Calculated properties

DFT-HSE06 run on triclinic Cs3Li2CuTe3 (space group P-1) finished: calculated energy gap = 2.57 eV
DFT-HSE06 run on trigonal Al2Cr2O9 (space group P-3m1) finished: calculated energy gap = 3.50 eV
DFT-HSE06 run on Nd8BiO4(AsO4)7 (space group P1) (remark: 4f levels left out) finished: calculated energy gap = 3.95 eV
DFT-HSE06 run on monoclinic Sr2Si3O8 (space group P21/c) finished: calculated energy gap = 6.29 eV
HSE06 with spin-orbit coupling run on rhombohedral Bi2Ge3Se6 (space group R3m) finished: calculated energy gap = 0.00 eV
DFT-HSE06 run on half-Heusler TiIrSb (space group F-43m) finished: calculated energy gap = 1.69 eV; vs experiment: optical gap 2.4 eV (diffuse reflectance)
DFT-HSE06 run on orthorhombic RbAgZrTeSe2 (space group Cmcm) finished: calculated energy gap = 0.44 eV
DFT-HSE06 run on tetragonal ordered In0.2Al0.8N (space group I-4) finished: calculated energy gap = 4.16 eV; vs experiment: In0.2Al0.8N (alloy, P63mc): band gap 4.24 eV (film, along c, 300 K, spectroscopic ellipsometry)
DFT-HSE06 run on tetragonal AgCu2VTe4 (space group P-42m) finished: calculated energy gap = 1.16 eV
DFT-HSE06 run on Sn5O6 (space group P21) finished: calculated energy gap = 2.62 eV
DFT-HSE06 run on hexagonal ordered Mg0.25Zn0.75O (space group P63mc) finished: calculated energy gap = 3.20 eV; vs experiment: Mg0.25Zn0.75O (alloy, wurtzite, P63mc): band gap 3.8 eV (film, 300 K, optical absorption)
HSEsol run on tetragonal LiCd15Ge15BiAs32 (space group P-4) finished: calculated energy gap = 0.43 eV
r2SCAN+rVV10 run on marcasite-type OsTe2 finished: calculated energy gap = 0.74 eV
DFT-HSE06 run on tetragonal CsCuCl2 (space group I4/mcm) finished: calculated energy gap = 4.34 eV
DFT-HSE06 run on monoclinic Ni5O6 (space group C2/m) finished: calculated energy gap = 1.91 eV
DFT-HSE06 run on tetragonal CuGaSiTe4 (space group I-4) finished: calculated energy gap = 1.49 eV
DFT-HSE06 run on Co2V2O7 (space group P-1) finished: calculated energy gap = 2.73 eV
DFT-HSE06 run on Li3Zn2SbO6 (space group C2/m) finished: calculated energy gap = 4.57 eV
DFT-HSE06 run on rhombohedral Ba6SbO4(AsO4)3 (space group R3m) finished: calculated energy gap = 5.42 eV
DFT-HSE06 run on orthorhombic SrLaInSeS3 (space group Pnma) finished: calculated energy gap = 2.43 eV
DFT-r2SCAN run on orthorhombic ordered Cs0.5Li0.5BC7 (space group Pmma) finished: calculated energy gap = 0.00 eV
DFT-HSE06 run on orthorhombic Ca5Ga6O14 (space group Cmc21) finished: calculated energy gap = 4.91 eV
DFT-r2SCAN run on rhombohedral SiC (space group R3m) finished: calculated energy gap = 1.68 eV; vs experiment: SiC (21R): band gap 2.85 eV (4 K, indirect, exciton energy gap (exciton binding energy not added))
DFT-r2SCAN run on monoclinic CaThSi2 (space group C2/c) finished: calculated energy gap = 0.00 eV
DFT-HSE06 run on CsGaS2-mC16 (space group C2/c) finished: calculated energy gap = 4.30 eV
HSE06 with spin-orbit coupling run on tetragonal Al2SnTe4 (space group I422) finished: calculated energy gap = 0.99 eV
DD-RSH-CAM with spin-orbit coupling run on orthorhombic ordered In0.5Al0.5Cl2 (space group P212121) finished: calculated energy gap = 6.38 eV
DFT-HSE06 run on cubic ZnRh2Se4 (space group Fd-3m) finished: calculated energy gap = 1.33 eV
DFT-r2SCAN run on triclinic LaPtThN3 (space group P-1) finished: calculated energy gap = 0.00 eV
DFT-HSE06 run on Ga6Sb5Se6 (space group P2) finished: calculated energy gap = 1.36 eV
r2SCAN+rVV10 run on tetragonal ZnAl2GeAs4 (space group I-42m) finished: calculated energy gap = 1.20 eV
DFT-HSE06 run on orthorhombic NaGaGeO4 (space group Pna21) finished: calculated energy gap = 5.20 eV